Calculated properties

## hexagonal ZrPdAg (space group P6₃/mmc), (112̄0) surface, 9.4 Å film
LDA results
near-Fermi-level density of states (DOS, window half-width ≈ 0.2 eV): 0.883 states/eV per atom

## tetragonal Cs₂VCl₄Br₂ (space group I4/mmm), (100) surface, 11.0 Å film
PBEsol results
near-Fermi-level density of states (DOS, window half-width ≈ 0.2 eV): 0.821 states/eV per atom
spin polarization ratio near the Fermi energy: 100 %
highest spin moment of any atom: 1.099 Bohr magnetons

## tetragonal BaMg₂AgSi (space group I4mm), (100) surface, 6.8 Å film
PBEsol results
near-Fermi-level density of states (DOS, window half-width ≈ 0.2 eV): 0.652 states/eV per atom

## tetragonal PrRuGe (space group P4/nmm)
r2SCAN results
near-Fermi-level density of states (DOS, window half-width ≈ 0.2 eV): 1.014 states/eV per atom
spin polarization ratio near the Fermi energy: 45.86 %
highest spin moment of any atom: 2.156 Bohr magnetons
measured: ordered moment = 2.39 μB (for Pr, by neutron diffraction)

## tetragonal SrAg₂Al₂ (space group P4/nmm), (110) surface, 4.4 Å film
r2SCAN results
remark: doubtful
near-Fermi-level density of states (DOS, window half-width ≈ 0.2 eV): 0.437 states/eV per atom

## monoclinic Ti₆CN₃ (space group P2₁/m), (001) surface, 8.3 Å film
HSE06 results
near-Fermi-level density of states (DOS, window half-width ≈ 0.2 eV): 0.444 states/eV per atom

## hexagonal Y₆RuGa₂ (space group P6̄2m), (101̄0) surface, 6.7 Å film
PBEsol results
near-Fermi-level density of states (DOS, window half-width ≈ 0.2 eV): 1.334 states/eV per atom

## orthorhombic Hf₂N (space group Pnnm), (001) surface, 8.0 Å film
LDA+SOC results
near-Fermi-level density of states (DOS, window half-width ≈ 0.2 eV): 0.796 states/eV per atom